compound  space group  system  method  remark  result  experiment
Mg2AgInTe4  I-42m  substitutional scandium impurity at the indium site, 1 in 5  LDA  -  calculated widest band gap in the vicinity of the Fermi level 1.070 eV; calculated energy gap between occupied and unoccupied states 1.070 eV  -
Au12AgIn3  Amm2  neutral Ag-on-In antisite (site 1 of 2), 32-atom cell  PBEsol  -  density of states within about 0.4 eV of the Fermi energy 0.303 states/eV per atom  -
magnesium metasilicate post-perovskite  Cmcm  substitutional bromine impurity at the oxygen site (site 2 of 2), 1 in 36  r²SCAN+D3(BJ)-ATM  -  calculated widest band gap in the vicinity of the Fermi level 5.188 eV; calculated energy gap between occupied and unoccupied states 0.000 eV  undoped MgSiO3 (enstatite, Pbca): band gap = 8.8 eV (300 K, normal-incidence specular reflectance)
CeCu2Si2  I4/mmm  (100) surface, 8.1 Å film  MS-PBEl  doubtful: it includes the strain energy of another functional's geometry  γ_surf 1.69 J m⁻²  -
CaRhP  I41md  (110) face, 10.2 Å film  MVS  -  density of states within about 0.2 eV of the Fermi energy 0.386 states/eV per atom  -
ordered Na0.5Li0.5AuBr2  P2/m  -  vdW-DF2  -  electron effective mass m* 0.42 m0  -
MgScPt4Si2  Amm2  -  HSE12s  -  density of states within about 0.4 eV of the Fermi energy 0.248 states/eV per atom  -
Zr3IrRhAuZn3  P3  -  LDA  -  density of states within about 0.4 eV of the Fermi energy 0.610 states/eV per atom  -
IrPt2Ni3Al6  P4mm  -  TM  -  density of states within about 0.4 eV of the Fermi energy 0.398 states/eV per atom  -
BaCu6As2  P4/mmm  -  r2SCAN  -  density of states within about 0.4 eV of the Fermi energy 0.277 states/eV per atom  -
ZrNi2Si2  I4/mmm  substitutional tin impurity at the silicon site, 1 in 10  MS-B86bl  doubtful: it includes the strain energy of another functional's geometry  ΔE_sub 1.74 eV  -
ordered Mg0.5Zn0.5La  P4/mmm  substitutional hafnium impurity at the lanthanum site, 1 in 16  HSE06  -  ΔE_sub 1.35 eV  -
scheelite-type yttrium vanadate  I41/a  substitutional bismuth impurity at the yttrium site, 1 in 4  PBEsol  -  calculated widest band gap in the vicinity of the Fermi level 2.464 eV; calculated energy gap between occupied and unoccupied states 2.464 eV  undoped YVO4 (I41/amd): optical gap = 3.7 eV (powder, 295 K, inflection point of the photoluminescence excitation edge)
CoNi3Cu2  P-3m1  (0001) face, 18.2 Å film  PET-OMat-S (machine-learned potential)  -  γ_surf 2.12 J m⁻²  -
neptunium diarsenide (NpAs2)  P4/nmm  (100) face, 9.8 Å film  PBEsol  -  net spin moment 0.98 Bohr magnetons per atom  -
BaUSi2O8  Cmcm  substitutional gallium impurity at the silicon site, 1 in 4  MACE-MPA-0 (machine-learned potential)  -  ΔE_sub 4.65 eV  -